crystal; space group; case; theory; remark; result; expt.
cubic Al2O6ScY; Fm-3m; -; MACE-MPA-0 (machine-learned potential); without LO-TO splitting; highest Γ-point phonon frequency 881 cm^-1; -
HgZnTe2; P3m1; -; GGA-PBEsol; -; volume 31.2 A^3/atom; -
LaAlO3; P3m1; on the lattice of GdAlO3; PBE+D3(BJ); -; "avg. NN distance r_NN 2.021 Å; average distance from the La site to its 6 nearest neighbors 2.335 Å"; -
wurtzite silicon carbide; -; -; PET-OMat-S (machine-learned potential); -; "transverse sound velocity v_t of the polycrystalline aggregate 7.686 km/s; θ_D from elastic constants 1148 K"; "SiC (3C, F-43m): Debye temperature = 1200 K (quoted as acoustic-phonon Debye temperature, approximate); SiC (phase not stated): transverse speed of sound = 7640 m/s (ceramic, density 3.1 g/cm3, acoustic microscopy pulse echo)"
tetragonal Cd2SeTe; P-4m2; +3% equibiaxial strain in (001), other strain components zero; GGA-PBEsol; without LO-TO splitting; highest Γ-point phonon frequency 148 cm^-1; -
rhombohedral Ni2SSc2Sn; R3m; -; DFT-LDA; doubtful; near-Fermi-level density of states (DOS, window half-width ≈ 0.2 eV) 0.127 states/eV per atom; -
orthorhombic KLaO6Zr2; Amm2; -; GGA-PBEsol; -; E_f -3.31 eV atom⁻¹; -
As3Sb; Pm; at 1 GPa; PET-OMAD-S+D3(BJ) (machine-learned potential); without LO-TO splitting; highest Γ-point phonon frequency 205 cm^-1; -
rhombohedral C4Nb2TaV; R3m; +1% uniaxial deformation along [0001]; optB88-vdW; -; calculated E_gap 0.00 eV; -
HfTaSi4; P2/c; -; GGA-PBEsol; -; E_f -0.59 eV atom⁻¹; -
InSbSeTe2; R3m; -1.5% biaxial strain in the (0001) plane; PBE+D3(BJ); -; "strain energy 3.060 meV/atom; half-trace of the in-plane stress tensor (compression negative) -1.151 GPa"; -
tetragonal Au4In2Rb; I4/mcm; +1.6% uniaxial deformation along [001]; r²SCAN; -; "unit cell dimension a 8.911 Å; cell length c 8.397 Å; ρ_calc 10.99 g/cm^3; avg. NN distance r_NN 2.880 Å; shortest In–neighbor distance in the first coordination shell 2.819 Å; longest In–neighbour distance in the first coordination sphere 2.960 Å"; unstrained Au4In2Rb (I4/mcm): a = 8.835, c = 8.274 Å (293 K, diffraction)
NaLiClBr; R3m; at 1.5 GPa; GGA-PBE; -; "lowest q = 0 optical phonon frequency ν_opt (minus sign if imaginary) 91.93 cm^-1; mean high-frequency relative permittivity 2.967; mean long-wavelength refractive index 1.722; optical birefringence (extraordinary minus ordinary) -0.012"; -
cubic GeMnNiPd; F-43m; -; GGA-PBEsol; -; "near-Fermi-level density of states (DOS, window half-width ≈ 0.2 eV) 0.582 states/eV per atom; avg. Fermi velocity v_F 4.726 10⁵ m/s; spin polarisation of the electronic states near the Fermi level -19.71 %; highest spin moment of any atom 3.472 μ_B"; -
tetragonal magnesium fluoride; -; biaxial ε_∥ = -1.2%, (001) plane; GGA-PBEsol; without LO-TO splitting; highest Γ-point phonon frequency 516 cm^-1; unstrained MgF2 (rutile, P42/mnm): highest zone-centre phonon = 511.2 cm⁻¹ (single crystal, 300 K, Raman spectroscopy)
trigonal Al2AsGa2N3; P3m1; -; SCAN; -; near-Fermi-level density of states (DOS, window half-width ≈ 0.2 eV) 0.153 states/eV per atom; -
monoclinic As3Ga5P2; Cm; +1.5% uniaxial deformation along [100]; GFN1-xTB (tight binding); -; "strain energy 1.618 meV/atom; uniaxial stress σ (positive in tension) 1.476 GPa"; -
triclinic FeMn2P12; P-1; -; GGA-PBE; -; net magnetization 0.00 μB per atom; -
rutile PtO2; P42/mnm; -; r²SCAN; -; near-Fermi-level density of states (DOS, window half-width ≈ 0.2 eV) 0.334 states/eV per atom; -
monoclinic N2ScY; C2/m; -; PET-OMat-S (machine-learned potential); -; E_f -1.82 eV atom⁻¹; -
Si2GeSn; Cm; -; RPBE+SOC; -; near-Fermi-level density of states (DOS, window half-width ≈ 0.4 eV) 0.116 states/eV per atom; -
tetragonal PbPt6Sb; P4/mmm; -0.75% uniaxial deformation along [110]; GGA-PBE; -; avg. transverse strain ε_T 0.303 %; -
monoclinic AlN2Sc; Cm; +1.5% uniaxial deformation along [001]; GGA-PBEsol; doubtful; direction-averaged hole mass m_h (harmonic mean) 2.086 m₀; -
trigonal Al2BGaN4; P3m1; -; revTPSS; -; calculated minimum direct band gap 3.244 eV; -
rock-salt niobium carbide; -; -; PET-OMAD-S (machine-learned potential); without LO-TO splitting; highest Γ-point phonon frequency 521 cm^-1; zone-centre TO phonon = 17 THz, or 567 cm⁻¹ (zone-centre optical mode, TO and LO not distinguished)
BiAsCr2O6; R3; -; GGA-PBE; -; "ρ_calc 6.517 g/cm^3; avg. NN distance r_NN 1.975 Å; unit cell dimension a 5.363 Å; cell length c 14.85 Å; average distance from the As site to its 6 nearest neighbors 2.248 Å"; -
La2YMn2O7; Cmcm; -; r²SCAN; -; net magnetization 0.00 μB per atom; -
Cd5S2Se2Te; Imm2; -; GGA-PBEsol; doubtful: the gap is so narrow that the bands may be inverted; direction-averaged hole mass m_h (harmonic mean) 0.139 m₀; -
Pt4GeSi; Pmc21; -; r²SCAN; -; near-Fermi-level density of states (DOS, window half-width ≈ 0.4 eV) 0.197 states/eV per atom; -
trigonal C2SiTi; P3m1; biaxial ε_∥ = +2.4%, (0001) plane; GGA-PBE; -; "direction-averaged hole mass m_h (harmonic mean) 0.382 m₀; strain energy 12.18 meV/atom; half-trace of the in-plane stress tensor (compression negative) 6.754 GPa"; -
9R lithium; R-3m; -1% uniaxial deformation along [0001]; DFT-LDA; -; "near-Fermi-level density of states (DOS, window half-width ≈ 0.2 eV) 0.501 states/eV per atom; avg. Fermi velocity v_F 7.538 10⁵ m/s"; -
orthorhombic Bi2La; Cmmm; -; GGA-PBEsol; -; E_f -0.77 eV atom⁻¹; -